DFT results

Task: estimate the PBEsol result for tetragonal Zr3Sb (P4_2/n).
Answer: shear modulus 47 GPa and Young's modulus 123 GPa

Task: estimate the r2SCAN result for tetragonal BaOs2As2 (I4/mmm).
Answer: volume 21.7 Å³/atom

Task: estimate the r2SCAN+U result for monoclinic CrTi17O36 (Cm).
Answer: bulk modulus 194 GPa

Task: estimate the r2SCAN+rVV10 result for cubic ordered Hf1.5Ti1.5Os4Sn (Pm-3m).
Answer: net moment 0.00 μB/atom

Q: What does r2SCAN give for rhombohedral Ce6NbO12 (R-3)?
A: The shear modulus is 62 GPa and the Young's modulus is 164 GPa.

Task: estimate the r2SCAN result for monoclinic EuY17Ga5SiO36 (Cm).
Answer: bulk modulus 143 GPa

Task: estimate the r2SCAN result for Rb4Nb9O16 (Fmm2).
Answer: bulk modulus 124 GPa

Q: What does r2SCAN+rVV10 give for triclinic CsH2S3 (P1)?
A: The net moment is 0.00 μB/atom.

Task: estimate the r2SCAN+U result for orthorhombic LaFeO3 (Pnma).
Answer: density 6.60 g/cm³ and energy above competing phases -80 meV/atom
Experimentally, it has a density of 6.705 g/cm³ (orthorhombic perovskite, Pbnm, powder, XRD Rietveld refinement).

Q: What does r2SCAN give for triclinic Cu6MnHfSb6F42 (P-1)?
A: The volume is 14.3 Å³/atom.

Task: estimate the r2SCAN+rVV10 result for tetragonal Hf2CuSi2PSe (P4/nmm).
Answer: density 8.58 g/cm³, energy above competing phases 13 meV/atom, cohesive energy 5.69 eV/atom and states at Fermi level 0.12 per eV per atom

Task: estimate the r2SCAN+rVV10 result for rhombohedral TlSbO3 (R3m).
Answer: volume 14.6 Å³/atom
In experiments on TlSbO3 (P6322), the volume is 17.40 Å³/atom (diffraction).

Task: estimate the r2SCAN result for W2Re2AlSi7 (Imm2).
Answer: shear modulus 179 GPa and Young's modulus 429 GPa

Task: estimate the r2SCAN+rVV10 result for trigonal BN (P3m1).
Answer: bulk modulus 395 GPa
When BN (c-BN, F-43m) is measured, the bulk modulus is 377 GPa.

Q: What does r2SCAN give for Na2Li8O5 (I4/mmm)?
A: The shear modulus is 65 GPa and the Young's modulus is 153 GPa.

Task: estimate the derived from HSE06, and from the study of doping limits (r2SCAN+rVV10, against HSE06's band edges) result for tetragonal LiMg2InTe4 (I-42m).
Answer: span between the two doping limits 0.95 eV